{"formula": "PAsO₄", "sg": "Pnma, no. 62", "xc": "GLLB-SC", "calculated minimum direct band gap [eV]": 7.742}
{"formula": "WSnO₅", "sg": "I4mm, no. 107", "case": "at 9 GPa", "xc": "PBEsol", "calculated minimum direct band gap [eV]": 2.429}
{"formula": "Al₂BiLaO₆", "sg": "I4̄2m, no. 121", "case": "-1.5% uniaxial strain along [001]", "xc": "LAK", "calculated minimum direct band gap [eV]": 3.306}
{"formula": "AlInO3", "sg": "R3c", "case": "at 5 GPa", "xc": "GLLB-SC", "calculated minimum direct band gap [eV]": 4.502}
{"formula": "Al₄TeSe₂S", "sg": "P3m1, no. 156", "case": "on the lattice of Ga4TeSe2S", "xc": "GW (G0W0@PBEsol)", "calculated minimum direct band gap [eV]": 2.208}
{"formula": "monoclinic hafnium oxide", "sg": "P2₁/c, no. 14", "xc": "PBE0@PBE", "calculated minimum direct band gap [eV]": 6.639, "expt.": "smallest direct gap 5.61 eV (monoclinic, powder, 300 K, diffuse reflectance)"}
{"formula": "W2Mo2Se3Te5", "sg": "P3m1", "case": "+2% uniaxial strain along [0001]", "xc": "rev-vdW-DF2", "calculated minimum direct band gap [eV]": 0.439}
{"formula": "8H-zinc sulfide", "sg": "P6₃mc, no. 186", "xc": "HSE06@PBE", "calculated minimum direct band gap [eV]": 3.421, "expt.": "band gap 3.83 eV (8H)"}
{"formula": "Rb₂PdCl₆ (rubidium hexachloropalladate)", "sg": "Fm3̄m, no. 225", "case": "on the lattice of Cs2PdCl6", "xc": "PBE", "calculated minimum direct band gap [eV]": 1.441}
{"formula": "LaLuO₃ (lanthanum lutetium oxide)", "sg": "P3m1, no. 156", "xc": "LDA", "calculated minimum direct band gap [eV]": 4.306, "expt.": "LaLuO3 (perovskite, Pnma): optical gap 5.6 eV"}
{"formula": "marcasite-type iron diselenide", "xc": "HSEsol", "calculated minimum direct band gap [eV]": 1.971}
{"formula": "ZnInSiN₃", "sg": "Cc, no. 9", "case": "-1.2% biaxial strain in the (001) plane", "xc": "GW (G0W0@PBE)", "calculated minimum direct band gap [eV]": 3.031}